DFT results

LiFeS2 [C2/m] was studied in PET-OMat-S (machine-learned potential) (remark: not the ground state), where its G<sub>H</sub> equals 32.74 GPa, its polycrystalline Young's modulus (Hill) equals 86.57 GPa, its maximum zone-centre vibrational frequency of the computational cell equals 329.8 1/cm, its isotropic Poisson ratio (VRH) equals 0.322, its v<sub>L</sub> (polycrystal) equals 5.818 km s⁻¹ and its v<sub>t</sub> (polycrystal) equals 2.981 km s⁻¹. LiCaHGeO<sub>4</sub> [#4] was studied in MACE-MPA-0+D3(BJ) (machine-learned potential), where its G<sub>H</sub> equals 46.74 GPa and its polycrystalline Young's modulus (Hill) equals 117.7 GPa. CsRbNaScF<sub>6</sub> [#131] was studied in PET-MAD-S 1.6 (machine-learned potential), where its G<sub>H</sub> equals 23.32 GPa, its polycrystalline Young's modulus (Hill) equals 59.05 GPa, its maximum zone-centre vibrational frequency of the computational cell equals 498.1 1/cm, its E − E(F-43m ordering) equals -1.829 meV/atom, its isotropic Poisson ratio (VRH) equals 0.266 and its v<sub>L</sub> (polycrystal) equals 4.249 km s⁻¹. CdMnZnSe3 [Imm2] was studied in PET-OMat-S (machine-learned potential) (remark: not the ground state), where its G<sub>H</sub> equals 17.36 GPa and its polycrystalline Young's modulus (Hill) equals 46.56 GPa. TiAgGa2 [Fm-3m] was studied in PET-OMat-S (machine-learned potential), where its G<sub>H</sub> equals 16.35 GPa, its polycrystalline Young's modulus (Hill) equals 46.17 GPa, its C<sub>11</sub> equals 104.4 GPa, its C<sub>12</sub> equals 79.39 GPa, its C<sub>44</sub> equals 19.54 GPa and its isotropic Poisson ratio (VRH) equals 0.412. Ga3Al3PAs5 [P3m1] was studied in GFN1-xTB (tight binding), where its G<sub>H</sub> equals 30.79 GPa, its polycrystalline Young's modulus (Hill) equals 79.41 GPa, its C<sub>11</sub> equals 108.6 GPa, its C<sub>12</sub> equals 46.98 GPa, its C<sub>13</sub> equals 31.60 GPa and its C<sub>33</sub> equals 128.9 GPa. Within MACE-MPA-0+D3(BJ) (machine-learned potential), La<sub>2</sub>Cl<sub>3</sub>I<sub>3</sub> [#38] is found to have a G<sub>H</sub> of 14.56 GPa and a polycrystalline Young's modulus (Hill) of 36.49 GPa. TiNbWC<sub>3</sub> (titanium niobium tungsten carbide) [#156] was studied in MACE-MPA-0 (machine-learned potential), where its G<sub>H</sub> equals 169.2 GPa, its polycrystalline Young's modulus (Hill) equals 432.3 GPa, its C<sub>11</sub> equals 541.3 GPa, its C<sub>12</sub> equals 193.8 GPa, its C<sub>13</sub> equals 239.0 GPa and its C<sub>33</sub> equals 489.1 GPa. WHfCSi [#160] was studied in PET-OMAD-S (machine-learned potential) (remark: doubtful: it relaxed to a cell whose proportions differ from the given one's by over 8%), where its G<sub>H</sub> equals 23.93 GPa, its polycrystalline Young's modulus (Hill) equals 68.83 GPa, its C<sub>11</sub> equals 257.0 GPa, its C<sub>12</sub> equals 131.8 GPa, its C<sub>13</sub> equals 153.2 GPa and its C<sub>33</sub> equals 286.2 GPa. Ta<sub>2</sub>HfSi<sub>6</sub> (tantalum hafnium silicide) [#21] was studied in PET-OMat-S (machine-learned potential), where its G<sub>H</sub> equals 114.1 GPa and its polycrystalline Young's modulus (Hill) equals 278.6 GPa. Within DFT (PBEsol), tetragonal gamma-LiAlO<sub>2</sub> is found to have a G<sub>H</sub> of 49.77 GPa, a polycrystalline Young's modulus (Hill) of 127.2 GPa, a C<sub>11</sub> of 134.8 GPa, a C<sub>12</sub> of 71.23 GPa and a C<sub>13</sub> of 70.36 GPa. In3P2As [Cm] was studied in MACE-MPA-0 (machine-learned potential), where its G<sub>H</sub> equals 26.34 GPa, its polycrystalline Young's modulus (Hill) equals 69.13 GPa, its isotropic Poisson ratio (VRH) equals 0.312, its Vickers hardness H<sub>V</sub> from an empirical formula equals 3.977 GPa, its v<sub>L</sub> (polycrystal) equals 4.470 km s⁻¹ and its v<sub>t</sub> (polycrystal) equals 2.335 km s⁻¹. Within MACE-MPA-0 (machine-learned potential), Mg<sub>3</sub>Cu<sub>5</sub>O<sub>8</sub> (magnesium copper oxide) [#6] is found to have a G<sub>H</sub> of 22.98 GPa, a polycrystalline Young's modulus (Hill) of 64.79 GPa, an isotropic Poisson ratio (VRH) of 0.410, a v<sub>L</sub> (polycrystal) of 5.767 km s⁻¹, a v<sub>t</sub> (polycrystal) of 2.252 km s⁻¹ and a θ<sub>D</sub>^el of 333.1 K. PtCo7Ge7Si [Cm] was studied in MACE-MPA-0 (machine-learned potential), where its G<sub>H</sub> equals 69.94 GPa, its polycrystalline Young's modulus (Hill) equals 182.1 GPa, its isotropic Poisson ratio (VRH) equals 0.302, its v<sub>L</sub> (polycrystal) equals 5.298 km s⁻¹, its v<sub>t</sub> (polycrystal) equals 2.823 km s⁻¹ and its θ<sub>D</sub>^el equals 394.1 K. Within PET-OMat-S (machine-learned potential), the Mn-Fe-Co-Ni compound MnFe<sub>2</sub>CoNi<sub>8</sub> [#99] is found to have a G<sub>H</sub> of 93.23 GPa, a polycrystalline Young's modulus (Hill) of 236.8 GPa, a C<sub>11</sub> of 238.8 GPa, a C<sub>12</sub> of 140.4 GPa, a C<sub>13</sub> of 133.1 GPa and a C<sub>33</sub> of 252.0 GPa. Within MACE-MPA-0 (machine-learned potential), Ga<sub>3</sub>Al<sub>2</sub>As<sub>3</sub>Bi<sub>2</sub> [#160] is found to have a G<sub>H</sub> of 19.79 GPa, a polycrystalline Young's modulus (Hill) of 52.08 GPa, a C<sub>11</sub> of 73.84 GPa, a C<sub>12</sub> of 31.71 GPa, a C<sub>13</sub> of 30.31 GPa and a C<sub>33</sub> of 93.28 GPa. Within DFT-LDA, L12 Pt3Fe [Pm-3m] (remark: not the ground state; doubtful) is found to have a G<sub>H</sub> of 102.4 GPa, a polycrystalline Young's modulus (Hill) of 273.1 GPa, a C<sub>11</sub> of 370.7 GPa, a C<sub>12</sub> of 224.2 GPa, a C<sub>44</sub> of 128.2 GPa and an isotropic Poisson ratio (VRH) of 0.333. Within DFT (PBEsol), cubic CsCdCl<sub>3</sub> [#221] is found to have a G<sub>H</sub> of 16.14 GPa, a polycrystalline Young's modulus (Hill) of 42.06 GPa, an isotropic Poisson ratio (VRH) of 0.303, a v<sub>L</sub> (polycrystal) of 3.721 km s⁻¹ and a v<sub>t</sub> (polycrystal) of 1.978 km s⁻¹. YScIn<sub>2</sub>N<sub>4</sub> (yttrium scandium indium nitride) [#166] was studied in MACE-MPA-0 (machine-learned potential), where its G<sub>H</sub> equals 75.56 GPa, its polycrystalline Young's modulus (Hill) equals 191.2 GPa, its C<sub>11</sub> equals 284.7 GPa, its C<sub>12</sub> equals 94.81 GPa, its C<sub>13</sub> equals 67.81 GPa and its C<sub>33</sub> equals 209.5 GPa. Within SevenNet-l3i5 (machine-learned potential), trigonal Se [P3121] (remark: doubtful: it relaxed to a cell whose proportions differ from the given one's by over 8%) is found to have a G<sub>H</sub> of 1.88 GPa, a polycrystalline Young's modulus (Hill) of 4.87 GPa, a C<sub>11</sub> of 2.57 GPa, a C<sub>12</sub> of 1.29 GPa, a C<sub>13</sub> of 3.28 GPa and a C<sub>33</sub> of 33.23 GPa. Measurements on it find a shear modulus of 9 GPa, a Young's modulus of 23.4 GPa (hexagonal, isotropic average of single-crystal elastic constants, ultrasonics), a C11 of 18.7 GPa (hexagonal, single crystal, 300 K), a C12 of 7.1 GPa (hexagonal, single crystal, 300 K), a C13 of 20.2 GPa (single crystal) and a C33 of 74.1 GPa (hexagonal, single crystal, 300 K). PdNi<sub>3</sub>Si<sub>4</sub> (palladium nickel silicide) [#6] was studied in MACE-MPA-0 (machine-learned potential), where its G<sub>H</sub> equals 69.70 GPa, its polycrystalline Young's modulus (Hill) equals 182.4 GPa, its isotropic Poisson ratio (VRH) equals 0.308, its v<sub>L</sub> (polycrystal) equals 6.259 km s⁻¹, its v<sub>t</sub> (polycrystal) equals 3.294 km s⁻¹ and its θ<sub>D</sub>^el equals 469.3 K. Within EAM (force field), the Ag-Cu-Al compound AgCuAl<sub>3</sub> [#160] is found to have a G<sub>H</sub> of 33.49 GPa, a polycrystalline Young's modulus (Hill) of 90.49 GPa, a C<sub>11</sub> of 156.1 GPa, a C<sub>12</sub> of 82.43 GPa, a C<sub>13</sub> of 72.84 GPa and a C<sub>33</sub> of 144.9 GPa. Within DFT (r2SCAN), SnSiO<sub>4</sub> [#20] is found to have a G<sub>H</sub> of 16.74 GPa, a polycrystalline Young's modulus (Hill) of 34.00 GPa, an isotropic Poisson ratio (VRH) of 0.016, a v<sub>L</sub> (polycrystal) of 3.065 km s⁻¹, a v<sub>t</sub> (polycrystal) of 2.150 km s⁻¹ and a θ<sub>D</sub>^el of 275.1 K. WTiS<sub>2</sub>Se<sub>2</sub> [#187] was studied in GFN1-xTB (tight binding), where its G<sub>H</sub> equals 19.74 GPa, its polycrystalline Young's modulus (Hill) equals 52.64 GPa, its C<sub>11</sub> equals 130.3 GPa, its C<sub>12</sub> equals 39.22 GPa, its C<sub>13</sub> equals 21.67 GPa and its C<sub>33</sub> equals 72.26 GPa. Within EAM (force field), the Ta-Mo-Co-Ni compound TaMoCo<sub>3</sub>Ni<sub>3</sub> [#6] is found to have a G<sub>H</sub> of 45.08 GPa, a polycrystalline Young's modulus (Hill) of 121.6 GPa, an isotropic Poisson ratio (VRH) of 0.349, a v<sub>L</sub> (polycrystal) of 4.242 km s⁻¹, a v<sub>t</sub> (polycrystal) of 2.043 km s⁻¹ and a θ<sub>D</sub>^el of 297.8 K. the Re-Rh compound Re<sub>3</sub>Rh<sub>5</sub> [#25] was studied in MACE-MPA-0 (machine-learned potential), where its G<sub>H</sub> equals 144.2 GPa and its polycrystalline Young's modulus (Hill) equals 375.8 GPa. Within SevenNet-l3i5 (machine-learned potential), MgHg<sub>3</sub>O<sub>4</sub> (magnesium mercury oxide) [#6] is found to have a G<sub>H</sub> of 16.26 GPa and a polycrystalline Young's modulus (Hill) of 46.00 GPa. Ga2O3 [R-3] (on the lattice of Al2O3) was studied in SevenNet-0 (machine-learned potential), where its G<sub>H</sub> equals 100.5 GPa, its polycrystalline Young's modulus (Hill) equals 270.3 GPa, its C<sub>11</sub> equals 506.1 GPa, its C<sub>12</sub> equals 273.5 GPa, its C<sub>13</sub> equals 188.4 GPa and its C<sub>33</sub> equals 361.4 GPa. Experimentally, unstrained Ga2O3 (β, C2/m) has a shear modulus of 88 GPa (Voigt average from measured single-crystal stiffnesses) and a Young's modulus of 261 GPa (single crystal, thin suspended crystal, nanomechanical resonator). Within MACE-MPA-0 (machine-learned potential), the Rh-Cu-Al compound RhCu<sub>3</sub>Al<sub>8</sub> [#5] is found to have a G<sub>H</sub> of 41.82 GPa and a polycrystalline Young's modulus (Hill) of 112.2 GPa. Within PBE+D3(BJ), Al4Se3S [P3m1] (on the lattice of Ga4Se3S) is found to have a G<sub>H</sub> of 21.29 GPa, a polycrystalline Young's modulus (Hill) of 52.85 GPa, a C<sub>11</sub> of 91.49 GPa, a C<sub>12</sub> of 24.63 GPa and a C<sub>13</sub> of 13.10 GPa. Ge<sub>5</sub>Si<sub>7</sub> [#156] was studied in DFT (r2SCAN), where its G<sub>H</sub> equals 63.82 GPa, its polycrystalline Young's modulus (Hill) equals 153.7 GPa, its C<sub>11</sub> equals 182.9 GPa, its C<sub>12</sub> equals 47.07 GPa and its C<sub>13</sub> equals 27.29 GPa. Within PET-MAD-S 1.6 (machine-learned potential), Sc<sub>3</sub>Y<sub>2</sub>N<sub>5</sub> (scandium yttrium nitride) [#139] is found to have a G<sub>H</sub> of 138.9 GPa, a polycrystalline Young's modulus (Hill) of 324.8 GPa, a C<sub>11</sub> of 347.3 GPa, a C<sub>12</sub> of 73.24 GPa, a C<sub>13</sub> of 70.92 GPa and a C<sub>33</sub> of 348.3 GPa.